W2MoN3 (space group R3), -0.8% biaxial strain in the (0001) plane by DFT-PBEsol -> volume 11.4 Å³ per atom
HfZrSi2O8 (space group I-4m2), +3% biaxial strain in the (001) plane by SevenNet-l3i5 (machine-learned potential) -> volume 11.6 Å³ per atom
Sn8STe7 (space group Pmmm), -1% biaxial strain in the (100) plane by PET-OMAD-S (machine-learned potential) -> volume 29.7 Å³ per atom
BiFeV (space group F-43m, cubic) by SCAN -> volume 16.7 Å³ per atom
Ag2In (space group P63/mmc) by AM05 -> volume 18.5 Å³ per atom
Zn2CuO3 (space group R3, rhombohedral), at p = 5 GPa by DFT-PBEsol -> volume 11.3 Å³ per atom
In2AsSb (space group P-4m2, tetragonal), +2% biaxial strain parallel to (001) by PET-OMAD-S (machine-learned potential) -> volume 31.8 Å³ per atom
Ti4HfN5 (space group I4/m, tetragonal), -1.5% biaxial strain parallel to (100) by DFT-PBEsol -> volume 9.6 Å³ per atom
Au3Ge (space group Fm-3m, cubic), at p = 15 GPa by PET-OMat-S (machine-learned potential) -> volume 16.5 Å³ per atom
InBP2 (space group R3, rhombohedral) by PBE+D3(BJ) -> volume 19.6 Å³ per atom
InAu (space group P4/mmm, tetragonal) by DFT-PBEsol -> volume 20.0 Å³ per atom
SnSi3O8 (space group Pmmm, orthorhombic) by rigid-ion Morse (force field) -> volume 9.2 Å³ per atom
ZrV3N4 (space group Cmmm) by PET-OMat-S (machine-learned potential) (remark: not the ground state) -> volume 9.7 Å³ per atom
WO2 (tungsten dioxide) (space group P2_1/c, monoclinic) by DFT-PBEsol -> volume 9.9 Å³ per atom [expt.: volume = 11.09 Å³/atom (diffraction)]
Nb3CaBa2O9 (space group Cmmm, orthorhombic), uniaxial strain ε = +2% along [100] by PET-OMAD-S (machine-learned potential) -> volume 13.4 Å³ per atom
simple cubic antimony by DFT-PBEsol -> volume 28.7 Å³ per atom [expt.: volume = 31.55 Å³/atom (diffraction)]
Li2TaNbO6 (space group R3), at 10 GPa by PET-OMat-S (machine-learned potential) -> volume 10.4 Å³ per atom
MoWSSe3 (space group P3m1, trigonal), -1% biaxial strain parallel to (0001) by GFN1-xTB (tight binding) -> volume 18.4 Å³ per atom
Al3NPAs (space group P3m1, trigonal), uniaxial strain ε = -1.5% along [0001] by MACE-MPA-0 (machine-learned potential) -> volume 17.7 Å³ per atom
CsRbSnCl6 (space group F-43m) by optB88-vdW -> volume 29.6 Å³ per atom
Pd6AlBBi (space group P-6), -3.6% uniaxial strain along [0001] by DFT-r2SCAN -> volume 14.9 Å³ per atom
In6AlAs4Sb3 (space group Imm2), -1% biaxial strain in the (001) plane by SevenNet-l3i5+D3(BJ) (machine-learned potential) -> volume 30.1 Å³ per atom
fcc platinum by DFT-PBE -> volume 15.7 Å³ per atom [expt.: volume = 15.08 Å³/atom (diffraction)]
AuO2 (gold dioxide) (space group Cmcm, orthorhombic), +1.5% biaxial strain parallel to (001) by DFT (LDA) (remark: doubtful: it relaxed to a cell whose proportions differ from the given one's by over 8%) -> volume 11.8 Å³ per atom